Compound & Symmetry & Case & expt. & Theory & Remark & Result \\
\hline
manganese sulfide MnS & P63/mmc & - & MnS (F-43m): volume = 21.95 Å³/atom (diffraction) & DFT (LDA) & not the ground state; doubtful: it relaxed to a cell whose proportions differ from the given one's by over 8% & atomic volume 12.1 Å³/atom \\
niobium arsenide NbAs & I41md & uniaxial strain ε = +3% along [100] & unstrained NbAs (body-centred tetragonal, non-centrosymmetric (C4v), I41md): highest zone-centre phonon = 275 cm⁻¹ (single crystal, 300 K, Raman spectroscopy) & DFT-PBE & without LO-TO splitting & top zone-centre optical mode 256 1/cm \\
manganese chloride MnCl2 & C2/m & [010]–[100] shear strain: +1.5% & - & rev-vdW-DF2 & - & highest spin magnetic moment among all atomic sites 4.401 Bohr magnetons; E_strained − E_unstrained 0.302 meV atom⁻¹; σ_shear 0.288 GPa \\
Sr2Zr2P3Cl3 & Amm2 & at 2 GPa & - & DFT-PBE & - & atomic volume 23.6 Å³/atom \\
KYInTaO6 & P4mm & on the lattice of KYBiTaO6 & - & PBE+D3(BJ) & - & harmonic mean of the directional hole effective masses 1.808 m_0 \\
niobium tungsten selenide NbWSe4 & P-3m1 & - & - & rev-vdW-DF2 & - & atomic volume 21.3 Å³/atom \\
barium strontium titanium oxide Ba2SrTi3O9 & Pm & +1.2% isotropic strain within the (001) plane & - & DFT-r2SCAN & doubtful & harmonic mean of the directional hole effective masses 1.235 m_0 \\
hafnium molybdenum phosphide HfMoP & P-62m & - & - & MACE-MPA-0 (machine-learned potential) & - & atomic volume 15.6 Å³/atom \\